Calculated properties

Within PBE+D3(BJ), a sheet of Ga2TeSe in R3m (2 layers) (remark: doubtful) is found to have an electron affinity of 3.89 eV.
Within LDA, TiSn3S4Te4 in R3m is found to have a formation energy of -0.45 eV per atom.
Within rev-vdW-DF2, a (001)-oriented film of PbS (approximately 12 Å thick, with Cd on the outermost Pb sites) is found to have an electron affinity of 4.77 eV.
The (100) surface of Cu3Al2 in C2/m (7.1 Å film) was studied in PBEsol, where its mean distance to the nearest neighbour equals 2.506 Å, its distance between the film's outermost nuclei equals 5.899 Å and its shortest distance between two atoms equals 2.495 Å.
A substitutional Mn impurity at the Si site (MnSi) (next to 4 C) in Ge2SiC in P3m1 (site fraction 1/8) was studied in LDA, where its density of states within about 0.4 eV of the Fermi level equals 0.180 states/eV per atom, its spin polarisation near the Fermi level equals 11.87 %, its net spin moment of the cell equals 4.372 μB and its largest spin moment on one atom equals 3.538 μB.
Within PET-OMat-S+D3(BJ) (machine-learned potential), an atomically thin sheet of BiSbTe3 in C2/m (1 monolayer) is found to have a cleavage energy of 0.39 J/m².
A substitutional Pb impurity at the Al site (PbAl) in ZrTaAlC in P-3m1 (12.5% Pb substitution) was studied in PBEsol, where its density of states within about 0.4 eV of the Fermi level equals 0.357 states/eV per atom.
Within PBE, the (010) surface of InGaS3 in Cm (5.8 Å film) is found to have a mean distance to the nearest neighbour of 2.295 Å, a distance between the film's outermost nuclei of 6.442 Å and a shortest distance between two atoms of 2.207 Å.
Within rev-vdW-DF2, an atomically thin sheet of ordered W0.5Mo0.5Se1.5Te0.5 in C2/m (1 monolayer) (remark: doubtful) is found to have an ionization energy of 5.50 eV.
Neutral H at an interstitial site (H_i) in graphite (C) in P63/mmc (48-atom simulation cell) was studied in HSE06, where its calculated widest gap near the Fermi level equals 0.393 eV, its calculated gap between filled and empty levels equals 0.393 eV and its largest spin moment on one atom equals 0.092 μB. When undoped C (graphite, P63/mmc) is measured, the band gap is 0.0 eV (0 K).
The (010) surface of TaVO5 in P21/m (9.3 Å film) was studied in PBEsol, where its calculated smallest direct gap equals 1.176 eV.
Zr2SnPtS8 in C2/m was studied in LDA, where its calculated smallest direct gap equals 0.794 eV.
The (001) surface of CoCrSi2 in P21 (9.0 Å film) was studied in PET-OMat-S (machine-learned potential), where its surface energy equals 2.11 J/m².
A sheet of ZrMo2O8 was studied in HSE06@PBE, where its ionization energy equals 9.97 eV.
Within r2SCAN, Zr substituting for La in LaPd2Ge2 in I4/mmm (1 in 5) is found to have a substitution energy of 1.67 eV.
ZrTiO4 in Pmn21 was studied in SevenNet-0 (machine-learned potential), where its formation energy equals -3.14 eV per atom. Experimentally, ZrTiO4 (alloy, Pbcn) has a formation enthalpy of -2024 kJ/mol, or -3.497 eV/atom (298 K, oxide-melt solution calorimetry).
the B11 TiCu (001) surface (5.9 Å thick film) was studied in PBE, where its surface energy equals 2.68 J/m².
Within r²SCAN+D3(BJ), a substitutional As impurity at the Se site (AsSe) in WSSe in P-6m2 (site fraction 1/8) is found to have a substitution energy of 1.72 eV.
HfTa3C4 in Pm-3m was studied in PW91 (remark: doubtful), where its density of states within about 0.4 eV of the Fermi level equals 0.316 states/eV per atom.
A substitutional Cu impurity at the Zn site (CuZn) in CsCl-type LaZn (site fraction 1/16) was studied in r2SCAN, where its density of states within about 0.4 eV of the Fermi level equals 0.919 states/eV per atom.
Within B3LYP, Pb4SnSeTeS3 in Imm2 (remark: doubtful: it includes the strain energy of another functional's geometry) is found to have an energy of mixing from Pb4SnSeTe4 and Pb4SnSeS4 in the Imm2 structure of 25.80 meV/atom.
Within PBE+D4, AuCu2AsSeS3 in Cm is found to have a volume of 20.2 Å³ per atom.
A sheet of GeBi2Te4 in R-3m (2 layers) was studied in rVV10, where its ionization energy equals 4.96 eV.
Within PET-MAD-S 1.6 (machine-learned potential), MgPt3N3F3 in Pm is found to have a volume of 13.5 Å³ per atom.